Calculated properties

At the DFT-r2SCAN level, SrSnGeO5 (P-1) shows a magnetization M of 0.00 μ_B/atom.
According to DFT-PBEsol, stannite Cu2CdSiTe4 (I-42m) (temperature: 300) has a maximum directional κ_lat at T = 300 K from the phonon BTE with PBEsol force constants of 5.65 W/m·K, an average lattice thermal conductivity of the isotopically pure crystal at 300 K (BTE, PBEsol) of 5.37 W/m·K, a 4ph share of the total scattering rate of heat-carrying phonons in a PBEsol phonon BTE calculation at 300 K of 18.6 %, a thermal-conductivity-weighted median phonon mean free path Λ50 at 300 K (Boltzmann transport, PBEsol) of 122.0 nm, a κ_lat (a axis, 300 K, PBEsol BTE) of 5.65 W/m·K and a κL along b at 300 K (BTE, PBEsol) of 5.65 W/m·K.
When BaMnO3 (R-3m) is measured, the volume is 12.93 Å³/atom (diffraction). According to r2SCAN+U, 4H-BaMnO3 (P63/mmc) has a mean atomic volume of 12.7 A^3/atom.
Measurements on Mg3V2O8 (Cmce) find an optical gap of 3.85 eV (fundamental absorption boundary, optical absorption) and a density of 3.473 g/cm³ (orthorhombic, calculated from X-ray cell). According to r2SCAN0, orthorhombic Mg3V2O8 (Cmce, #64) has a calculated smallest valence-to-conduction band separation at the same k-point of 6.24 eV, a theoretical density of 3.59 g/cm³ and a ΔE vs. competing phases of -27 meV atom⁻¹.
According to Boltzmann equation in the hybrid HSE06, trigonal Mn4Ta2O9 (P-3c1, #165) (remark: without scattering by spins) has a κ_lat anisotropy (most conductive over least conductive direction) at T = 300 K in HSE06 of 1.17, a phonon thermal conductivity κph at 300 K in the direction of poorest heat conduction, calculated with HSE06 of 3.52 W/m·K and a mean phonon thermal conductivity at 300 K from Boltzmann transport with the HSE06 hybrid functional of 3.72 W/m·K.
According to r2SCAN+U, Sm2NiCoO6 (P21/c) has a compression modulus of 182 GPa.
At the DFT-HSE06 level, orthorhombic Bi2O2S (Pnnm, #58) shows a calculated bandgap of 1.58 eV.
At the DFT-r2SCAN level, tetragonal Zr3Ag4Zn2 (I4/mmm, #139) shows a theoretical density of 8.47 g/cm³, a ΔE vs. competing phases of 105 meV atom⁻¹, a cohesive energy (E_coh) of 3.57 eV per atom and a D(EF) of 0.76 per eV per atom.
At the Boltzmann equation in r2SCAN+rVV10 level, trigonal Si2Te3 (P-31m, #162) (remark: without scattering by electrons) shows an anisotropy factor κ_lat(max)/κ_lat(min) at T = 300 K from the BTE with the r2SCAN meta-GGA of 4.59, a lowest principal lattice thermal conductivity at 300 K from the phonon Boltzmann equation with r2SCAN force constants of 0.99 W/m·K and a directionally averaged lattice thermal conductivity κL at 300 K from the r2SCAN phonon BTE of 3.36 W/m·K.
According to DFT-r2SCAN, hexagonal Zr5Si3N (P6_3/mcm, #193) (wavelength: 920, thickness: 10) has a minimum plasma energy over polarizations of 2.21 eV, an ωp,mid/ωp,max (principal values) of 0.65, an optical reflectivity at a wavelength of 920 nm of 49 %, a localized surface plasmon resonance quality factor −ε1/ε2 at 920 nm of 0.00, a lightness L* of 75 and an a* value of 1.
According to DFT-r2SCAN, a tetragonal Cu2BeSnTe4(112) slab (I-42m, #121) has a specific surface energy of 0.36 J/m².
At the DFT-r2SCAN level, stannite CuZn2GaSe4 (I-42m, #121) shows an aa component of the lattice thermal conductivity tensor at 300 K (BTE with r2SCAN force constants) of 9.21 W/m·K, a κ_lat,b (300 K, BTE, r2SCAN) of 9.21 W/m·K, a r2SCAN BTE lattice thermal conductivity along c at 300 K of 10.00 W/m·K, a Λ50 at 300 K (phonon BTE, r2SCAN) of 147.3 nm, a mean κ_lat at 300 K with no phonon–isotope scattering (r2SCAN phonon BTE) of 9.64 W/m·K and a four-phonon contribution to the total scattering rate of heat-carrying phonons at 300 K (BTE, r2SCAN) of 13.4 %.
According to DFT-r2SCAN, tetragonal NdIrSi3 (I4mm, #107) has a shear modulus G of 70 GPa and a tensile modulus of 179 GPa.
According to DFT-r2SCAN, an orthorhombic Sc3AgS(101) slab (Pnma, #62) has a specific surface energy of 1.21 J/m².
At the DFT-r2SCAN level, orthorhombic CsGdSiS4 (P2_12_12_1, #19) shows a shear modulus G of 14 GPa and a tensile modulus of 34 GPa.
According to Boltzmann equation in r2SCAN, with Al's mass set to 86, tetragonal AgCuAl2S4 (I-42m, #121) (temperature: 300, mass of: Al, mass: 86.0) has a share of κ_lat due to interband phonon tunnelling at 300 K (r2SCAN, Boltzmann equation, mass substitution on one element) of 4.44 %, a four-phonon scattering fraction for heat-carrying modes at 300 K from the Boltzmann transport equation with r2SCAN and an altered atomic mass for one element of 21.3 %, a mean free path above which phonons carry half of the heat at 300 K (Boltzmann transport equation, r²SCAN, altered mass for one element) of 43.5 nm, a κL along a at 300 K (BTE, r2SCAN, one element's mass modified) of 3.57 W/m·K, a b-axis lattice thermal conductivity at 300 K (BTE, r2SCAN) with the atomic mass of one element changed of 3.57 W/m·K and a phonon thermal conductivity in the c direction at 300 K from the BTE with r2SCAN force constants and one element assigned a different mass of 2.24 W/m·K.